First-principles data

PBE0@PBE predicts that Rb<sub>3</sub>Cl<sub>2</sub>Br [P-3m1] (lattice parameters set to Cs<sub>3</sub>Cl<sub>2</sub>Br values) has a calculated lowest direct bandgap of 6.039 eV.
GW (G0W0 from PBEsol) predicts that GaAlBN<sub>3</sub> [P3m1] has a calculated lowest direct bandgap of 4.594 eV.
LDA predicts that Y2Sc2GaN5 [R3m] (on the lattice of Y2Sc2InN5) has a calculated lowest direct bandgap of 1.137 eV.
GW (G0W0 from PBE) gives anatase-type zirconium dioxide a calculated lowest direct bandgap of 5.890 eV. When ZrO2 (monoclinic, P21/c) is measured, the smallest direct gap is 5.3 eV (electron energy loss spectroscopy).